* TiWAs2 in Imm2, +0.5% biaxial strain in the (010) plane: optB88-vdW lowest optical phonon frequency at Γ (imaginary shown as negative) 130.9 cm^-1
* CePtSi2 in Cmcm, -1% biaxial strain in the (100) plane: PBE average volume per atom 18.8 Å^3/atom; vs expt.: unstrained CePtSi2 (Cmcm): volume 18.99 Å³/atom (diffraction)
* LaPb3 in Pm-3m: SCAN electronic density of states near the Fermi level (within about 0.2 eV) 0.622 states/eV per atom
* Cs2O in R-3m, +1.5% shear strain between [0001] and [1-100]: PBE mean nearest-neighbour distance 2.881 angstrom, shortest bond length from O to its first coordination sphere 2.881 angstrom, longest O–X distance (X = first-shell neighbor) 2.881 angstrom